Simulation summary

GGA-PBEsol run on CdCuAl2 in P-3m1 finished: crystal density = 5.270 g cm⁻³, nearest-neighbor distance averaged over all atoms = 2.499 angstrom, unit-cell parameter a = 3.998 angstrom, cell length c = 5.234 angstrom, mean distance between the cadmium site and the 8 closest atoms = 2.834 angstrom
GGA-PBEsol run on CsScF4 in I-4m2 finished: crystal density = 3.465 g cm⁻³
GGA-PBEsol run on AuCu3-type LaPd3 finished: crystal density = 10.57 g cm⁻³, nearest-neighbor distance averaged over all atoms = 2.941 angstrom, unit-cell parameter a = 4.159 angstrom, mean distance between the lanthanum site and the 12 closest atoms = 2.941 angstrom; vs experiment: a = 4.226 Å (295 K)
GGA-PBEsol run on matlockite-type BiOCl finished: crystal density = 7.815 g cm⁻³, nearest-neighbor distance averaged over all atoms = 2.558 angstrom, unit-cell parameter a = 3.880 angstrom, cell length c = 7.352 angstrom, mean distance between the bismuth site and the 4 closest atoms = 2.315 angstrom; vs experiment: density = 7.72 g/cm³ (bismoclite), a = 3.891, c = 7.369 Å (tetragonal)
DFT-LDA run on Sr2HfZrO6 in I4/m finished: crystal density = 6.778 g cm⁻³, nearest-neighbor distance averaged over all atoms = 2.155 angstrom, unit-cell parameter a = 5.672 angstrom, cell length c = 8.240 angstrom, mean distance between the zirconium site and the 6 closest atoms = 2.072 angstrom
DFT-LDA run on PdPt in Fd-3m finished: crystal density = 17.28 g cm⁻³, nearest-neighbor distance averaged over all atoms = 2.736 angstrom, unit-cell parameter a = 7.740 angstrom
GGA-PBEsol run on CsInSe3 in P21/c finished: crystal density = 4.649 g cm⁻³, nearest-neighbor distance averaged over all atoms = 2.720 angstrom, unit-cell parameter a = 7.966 angstrom, lattice constant b = 11.84 angstrom, cell length c = 7.356 angstrom, conventional unit-cell parameter β = 93.36 deg
r2SCAN+D3(BJ) run on ZnGeN2 in P-6m2 finished: crystal density = 5.429 g cm⁻³, nearest-neighbor distance averaged over all atoms = 1.865 angstrom, unit-cell parameter a = 3.230 angstrom, cell length c = 5.620 angstrom, mean distance between the germanium site and the 3 closest atoms = 1.865 angstrom
GGA-PBEsol run on HfNbAl3C4 in P-6m2 finished: crystal density = 6.518 g cm⁻³, nearest-neighbor distance averaged over all atoms = 2.072 angstrom, unit-cell parameter a = 3.296 angstrom, cell length c = 21.68 angstrom, mean distance between the niobium site and the 6 closest atoms = 2.325 angstrom
GGA-PBEsol run on rock-salt TaC finished: crystal density = 14.61 g cm⁻³, nearest-neighbor distance averaged over all atoms = 2.222 angstrom, unit-cell parameter a = 4.444 angstrom, mean distance between the tantalum site and the 6 closest atoms = 2.222 angstrom; vs experiment: density = 14.65 g/cm³ (NaCl type, X-ray), a = 4.454 Å (cubic)
rVV10 run on ReNBr in P-6m2 finished: crystal density = 10.44 g cm⁻³, nearest-neighbor distance averaged over all atoms = 2.393 angstrom, unit-cell parameter a = 2.987 angstrom, cell length c = 11.53 angstrom, mean distance between the nitrogen site and the 3 closest atoms = 2.100 angstrom
PBE+D3(BJ) run on LaIBr in P63mc finished: crystal density = 5.330 g cm⁻³, nearest-neighbor distance averaged over all atoms = 3.107 angstrom